CuWMoAl [F-43m]
functional: EAM (force field)
bulk modulus B0: 137 GPa

cadmium(II) sulfide [Cmc2₁, orthorhombic]
functional: DFT (PBEsol)
bulk modulus B0: 62 GPa
experiment: CdS (P63mc): bulk modulus = 61.5 GPa

ordered GaSb₀.₇₅P₀.₂₅ [P4̄3m, cubic]
functional: DFT (PBEsol)
bulk modulus B0: 57 GPa

MgGeO₂ [R3̄m, rhombohedral]
functional: PET-OMAD-S (machine-learned potential)
bulk modulus B0: 136 GPa

ordered AlSb₀.₇₅As₀.₂₅ [P4̄3m, cubic]
functional: PET-OMAD-S (machine-learned potential)
bulk modulus B0: 54 GPa

calcium silicofluoride [Fm3̄m, cubic]
functional: PET-MAD-S 1.6 (machine-learned potential)
bulk modulus B0: 70 GPa

Al₂BP₃ [Imm2, orthorhombic]
functional: PET-OMAD-S (machine-learned potential)
bulk modulus B0: 100 GPa

Al₂PtLi [Fm3̄m, cubic]
functional: PET-OMAD-S (machine-learned potential)
bulk modulus B0: 121 GPa

AlRhCu6 [P-6m2]
functional: DFT (PBEsol)
bulk modulus B0: 175 GPa

Al₂CuCo [Fm3̄m, cubic]
functional: DFT (PBEsol)
bulk modulus B0: 161 GPa

Ru₂NbTi [P4/mmm, tetragonal]
functional: DFT (PBEsol)
bulk modulus B0: 245 GPa

rock salt calcium sulphide [Fm3̄m, cubic], at 2 GPa
functional: PET-OMAD-S (machine-learned potential)
bulk modulus B0: 64 GPa
experiment: CaS (Fm-3m): bulk modulus = 64 GPa (high-pressure equation of state)

SnOS [P2₁3, cubic]
functional: PET-OMAD-S (machine-learned potential)
bulk modulus B0: 106 GPa

YScTa2O8 [P2]
functional: DFT (PBEsol)
bulk modulus B0: 133 GPa

ordered CdSe₀.₂₅S₀.₇₅ [Cm, monoclinic]
functional: DFT (PBEsol)
bulk modulus B0: 59 GPa

Pt₅Li [P6/mmm, hexagonal]
functional: PET-OMAD-S (machine-learned potential)
bulk modulus B0: 191 GPa